First-principles data

(10-10)-oriented PbCdS2 surface in R-3m, 6.9 Å thick film | PBE0@PBE | calculated band gap 2.55 eV
(001)-oriented alpha-cristobalite silica surface in P43212, 5.2 Å thick film | HSE06@PBE | calculated band gap 5.30 eV [measured: bulk SiO2 (amorphous, fused silica): band gap 9.0 eV (298 K)]
(110)-oriented B2 FeCo surface in Pm-3m, 12.1 Å thick film | GGA-PBE | calculated band gap 0.00 eV [measured: bulk FeCo (phase not stated): band gap 0 eV (metallic, no gap)]
Mo4SSe4Te3 in Pm | HSE06 hybrid DFT | calculated band gap 1.11 eV
(110)-oriented LiSi2N3 surface in Cmc21, 4.6 Å thick film | r2SCAN meta-GGA | calculated band gap 3.79 eV [measured: bulk LiSi2N3 (Cmc21): optical gap 6.4 eV (the energy of exciton creation, at an unstated temperature, by diffuse reflectance)]
niobium disulfide (NbS2) in I41/amd | RPBE | calculated band gap 0.00 eV [measured: NbS2 (phase not stated): band gap 0 eV (a metal, no gap)]
GeSi2N4 in P21/m | HSE06@PBE | calculated band gap 5.22 eV
(100)-oriented SnGeSi surface in C2/m, 18.7 Å slab, dangling bonds saturated with H | GGA-PBEsol (remark: doubtful: the gap is so narrow that the bands may be crossed or inverted) | calculated band gap 0.14 eV
(110)-oriented InLiO surface in P4/mmm, 4.3 Å thick film | GGA-PBEsol | calculated band gap 0.00 eV
(100)-oriented CoCuAl2 surface in Pmn21, 8.2 Å thick film | GGA-PBEsol | calculated band gap 0.00 eV
(110)-oriented zinc-blende SiGe surface, 7.9 Å slab, dangling bonds saturated with H | DFT-LDA | calculated band gap 1.27 eV [measured: Si0.5Ge0.5 (alloy, amorphous): optical gap 1.43 eV (film, hydrogenated a-Si,Ge:H, about 50 at.% Ge, magnetron sputtered, Tauc plot)]
(010)-oriented brookite titanium dioxide surface, 9.2 Å thick film | HSE06 hybrid DFT | calculated band gap 4.12 eV [measured: bulk TiO2 (brookite, Pbca): band gap 3.3 eV]